First-principles data

| crystal | space group | system | functional | remark | result | lab value |
|---|---|---|---|---|---|---|
| trigonal CuSrTeO₆ | P312, No. 149 | - | HISS | doubtful: the run may have ended in a false, metastable or unconverged electronic or spin state | largest spin moment on one atom 0.826 μB | - |
| monoclinic In₄MnMgSe₃S₅ | Cm, No. 8 | - | HSE06 hybrid DFT | - | largest spin moment on one atom 4.475 μB | - |
| B2 CoSc | - | - | TASK | - | largest spin moment on one atom 1.238 μB | - |
| orthorhombic NaCsC₂ | Pbcm, No. 57 | neutral C vacancy (5-fold site), 32-atom supercell | HSE06 hybrid DFT | doubtful: differences from other cells or methods may come from unequal k-meshes, smearings or other settings | largest spin moment on one atom 1.423 μB | - |
| clinopyroxene MnNaGe₂O₆ | - | - | r2SCAN+rVV10 | - | largest spin moment on one atom 3.444 μB | ordered moment = 1.92 μB (for Mn, 3 K, neutron powder diffraction) |
| PrZnSbO | P4/nmm | - | MGGAC | - | largest spin moment on one atom 1.882 μB | - |
| monoclinic TiHfMoNbO₈ | P2, No. 3 | - | r2SCAN meta-GGA | - | largest spin moment on one atom 2.318 μB; energy of mixing from NbMoTi2O8 and NbMoHf2O8 in the C222 structure 1.282 meV/atom | - |
| orthorhombic MnSbSe₂Br | Pnma, No. 62 | - | r2SCAN+rVV10 | not the ground state | largest spin moment on one atom 4.553 μB | - |
| cubic NiCdCs₂F₆ | Fm3̄m, No. 225 | - | PBEsol+SOC | not the ground state | largest spin moment on one atom 1.661 μB; largest orbital moment on one atom, in size 0.177 μB | - |
| rhombohedral RuLi₂Br₆ | R3̄, No. 148 | - | DFT-LDA | - | largest spin moment on one atom 1.232 μB | - |
| PbCO2Cl | C2/m | P substituting for C, 1 in 8 | DFT (PBEsol) | doubtful: the cell's symmetry or starting geometry may have kept it from a lower structure | largest spin moment on one atom 0.079 μB | - |
| Nb4CrN5 | I4/m | - | HSE12s | - | largest spin moment on one atom 2.643 μB | - |